First-principles data

MACE-MPA-0 (machine-learned potential) predicts that Pb3HfZr2O9 (space group P3m1) has an average volume per atom of 15.1 Å³/atom.
DFT-PBE gives orthorhombic HfSnS4 (space group Cmmm) an average volume per atom of 23.4 Å³/atom.
vdW-DF-cx predicts that rhombohedral ScCu3Se3 (space group R-3) has an average volume per atom of 18.4 Å³/atom.
vdW-DF-cx gives hexagonal WMoTe4 (space group P-6m2) an average volume per atom of 25.1 Å³/atom.
DFT-PBEsol predicts that orthorhombic ZrSi (zirconium monosilicide) (space group Cmcm) has an average volume per atom of 20.1 Å³/atom. In the lab, ZrSi (Cmcm) shows a volume of 17.49 Å³/atom (diffraction).
MACE-MPA-0 (machine-learned potential) gives Ru2Co2NiSi10 (space group Cm) (+1% biaxial strain in the (001) plane) an average volume per atom of 13.9 Å³/atom.
rigid-ion Morse (force field) gives trigonal MgZn2O3 (space group P3m1) an average volume per atom of 11.8 Å³/atom.
DFT-r2SCAN predicts that B2 TaRu (space group Pm-3m) has an average volume per atom of 15.8 Å³/atom. In experiments on it, the volume is 16.19 Å³/atom (diffraction).
DFT-PBEsol gives trigonal KAgBr2 (space group P-3m1) (biaxial ε∥ = +1.5%, (0001) plane) an average volume per atom of 28.6 Å³/atom.
MACE-MPA-0 (machine-learned potential) gives tetragonal MgTiO3 (magnesium titanium trioxide) (space group P4mm) an average volume per atom of 13.1 Å³/atom. Experimentally, MgTiO3 (R-3) has a volume of 10.25 Å³/atom (diffraction).
MACE-MPA-0 (machine-learned potential) predicts that trigonal HgCdSTe (space group P3m1) has an average volume per atom of 31.7 Å³/atom.
SCAN gives cubic perovskite lead metagermanate (uniaxially strained by -2% along [001]) an average volume per atom of 11.2 Å³/atom. In experiments on unstrained PbGeO3 (R-3), the volume is 17.08 Å³/atom (293 K, diffraction).
PET-OMat-S (machine-learned potential) gives matlockite-type BaFBr (space group P4/nmm) (uniaxially strained by +2.4% along [110]) an average volume per atom of 26.7 Å³/atom. In experiments on unstrained BaFBr (P4/nmm), the volume is 25.20 Å³/atom (diffraction).
PET-OMat-S+D3(BJ) (machine-learned potential) predicts that Bi2Te3 (space group R-3m) (+1.5% biaxial strain in the (0001) plane) has an average volume per atom of 34.3 Å³/atom. As measured, unstrained Bi2Te3 (R-3m) has a volume of 33.95 Å³/atom (diffraction).
revPBE+D3 gives hexagonal BiF3 (bismuth(III) fluoride) (space group P63/mmc) an average volume per atom of 13.5 Å³/atom. In experiments on BiF3 (Fm-3m), the volume is 12.09 Å³/atom (295 K, diffraction).
PET-MAD-S 1.6 (machine-learned potential) predicts that cubic Sr2TiSnO6 (space group Fm-3m) (biaxial ε∥ = -2%, (001) plane) has an average volume per atom of 12.3 Å³/atom.
PET-OMat-S (machine-learned potential) predicts that cubic ZrTa2 (space group Fd-3m) has an average volume per atom of 20.3 Å³/atom.
PBE+U predicts that perovskite lutetium chromite has an average volume per atom of 10.9 Å³/atom.
DFT-PBEsol gives rhombohedral Bi2RuLaO6 (space group R3) an average volume per atom of 14.8 Å³/atom.
CHGNet 0.3.0 (machine-learned potential) gives hexagonal ScFeGe (space group P-62m) (uniaxially strained by +0.8% along [0001]) an average volume per atom of 16.0 Å³/atom.
BLYP predicts that roaldite (tetrairon mononitride) has an average volume per atom of 11.4 Å³/atom. Experiment gives Fe4N (P-43m) a volume of 10.89 Å³/atom (diffraction).
DFT-PBEsol gives cubic CuBi (space group Fm-3m) an average volume per atom of 21.1 Å³/atom.
MACE-MPA-0 (machine-learned potential) predicts that GeSb2Te4 (space group I-4m2) (at 2 GPa) has an average volume per atom of 30.6 Å³/atom.
DFT-PBE predicts that BaSrNi4 (space group Pnma) has an average volume per atom of 17.8 Å³/atom.